{"formula": "Ag8In3Sn", "sg": "R3m", "xc": "HSE12", "computed Eg [eV]": 0.00}
{"formula": "monoclinic copper germanium sulphide", "sg": "Cc", "case": "-3% equibiaxial strain in (100), other strain components zero", "xc": "HSE", "computed Eg [eV]": 1.70, "expt.": "unstrained Cu2GeS3 (Cc): band gap 1.59 eV (exciton photoluminescence)"}
{"formula": "Al2NiPt", "sg": "P4/mmm", "xc": "GGA-PBEsol", "computed Eg [eV]": 0.00}
{"formula": "La2FeRhGe4", "sg": "Amm2", "xc": "r²SCAN", "computed Eg [eV]": 0.00}
{"formula": "InF3", "sg": "R-3c", "xc": "GW (G₀W₀@PBEsol)", "computed Eg [eV]": 7.57, "expt.": "band gap 8.2 eV"}
{"formula": "NbZn4", "sg": "R-3m", "case": "same cell size and shape as NbAu4", "xc": "PBEsol+DMFT", "computed Eg [eV]": 0.00}
{"formula": "nickel thiogallate", "sg": "C2/m", "case": "-4.5% (001) biaxial strain", "xc": "rev-vdW-DF2", "computed Eg [eV]": 0.00, "expt.": "unstrained NiGa2S4 (trigonal layered, P-3m1): optical gap 1.5 eV (single crystal, reflectance with Kramers-Kronig analysis)"}
{"formula": "ordered In0.125Al0.875As0.875Sb0.125", "sg": "Cm", "xc": "evGW0@r2SCAN", "computed Eg [eV]": 1.79}
{"formula": "ordered SbTeSe0.75S0.25", "sg": "P1", "case": "uniaxial strain ∥ [010]: -1%", "xc": "HSE", "computed Eg [eV]": 0.00}
{"formula": "Al2In3N4Sb", "sg": "R3m", "case": "under an applied pressure of 4.5 GPa", "xc": "HSE", "computed Eg [eV]": 0.00}
{"formula": "CScTeY", "sg": "P6_3mc", "xc": "DFT-LDA", "computed Eg [eV]": 0.00}
{"formula": "MnGaAl3", "sg": "Imma", "case": "-0.75% biaxial strain in the (001) plane", "xc": "optPBE-vdW", "computed Eg [eV]": 0.00}
{"formula": "CH7Ga3O", "sg": "P-1", "xc": "r2SCAN0", "computed Eg [eV]": 4.57}
{"formula": "BaGe6", "sg": "Cmcm", "xc": "HSEsol", "computed Eg [eV]": 0.00}
{"formula": "BaLi2Si", "sg": "P63/mmc", "xc": "r²SCAN", "computed Eg [eV]": 0.00}
{"formula": "Sn2GeS6", "sg": "P-3m1", "xc": "sX-LDA", "computed Eg [eV]": 1.15}
{"formula": "GeMgO5Sn", "sg": "C2/c", "xc": "GGA-PBEsol", "computed Eg [eV]": 2.06}
{"formula": "AlMn3", "sg": "P6_3/mmc", "xc": "HSE", "remark": "not the ground state", "computed Eg [eV]": 0.00}
{"formula": "ordered Ge2ZnO2Br1.5Cl0.5", "sg": "P1", "xc": "WC", "computed Eg [eV]": 2.21}
{"formula": "C4H10Se", "sg": "P1", "case": "+0.5% (010) biaxial strain", "xc": "HSE06+D3", "computed Eg [eV]": 4.80}
{"formula": "Ag5SbSe4", "sg": "C2/m", "case": "same cell size and shape as Ag5SbTe4", "xc": "SOGGA", "computed Eg [eV]": 0.00}
{"formula": "YPS", "sg": "C2/m", "case": "same cell size and shape as La2Si2O7", "xc": "MS1", "computed Eg [eV]": 4.73}
{"formula": "La5Sb6Y", "sg": "C2/m", "xc": "HSE", "computed Eg [eV]": 0.00}
{"formula": "S6SnTaV", "sg": "P-31c", "xc": "rev-vdW-DF2", "computed Eg [eV]": 0.00}
{"formula": "Rh5Co", "sg": "P4/mmm", "case": "-1% uniaxial strain along [001]", "xc": "r²SCAN", "computed Eg [eV]": 0.00}
{"formula": "Cl4La3NdTe4", "sg": "Pmm2", "xc": "HSE", "computed Eg [eV]": 1.09}
{"formula": "Ba2O6SnTi", "sg": "P4/mmm", "case": "[001]–[110] shear strain: +5.4%", "xc": "TASK", "computed Eg [eV]": 3.48}
{"formula": "ordered Sr5N2Se0.5S1.5", "sg": "P1", "xc": "r²SCAN", "computed Eg [eV]": 1.10}
{"formula": "AgS4Sn2Y", "sg": "P2/m", "xc": "HSE", "computed Eg [eV]": 1.15}
{"formula": "Ta2O5", "sg": "I4/mmm", "xc": "HSE06@PBE", "computed Eg [eV]": 3.46, "expt.": "Ta2O5 (phase not stated): band gap 3.9 eV"}
{"formula": "Al2GaP3", "sg": "P3m1", "case": "uniaxial strain ∥ [0001]: -1.6%", "xc": "GW (G₀W₀@PBE)", "computed Eg [eV]": 2.13}
{"formula": "rocksalt sodium fluoride", "xc": "HSE06@PBE", "computed Eg [eV]": 8.51, "expt.": "band gap 11.5 eV"}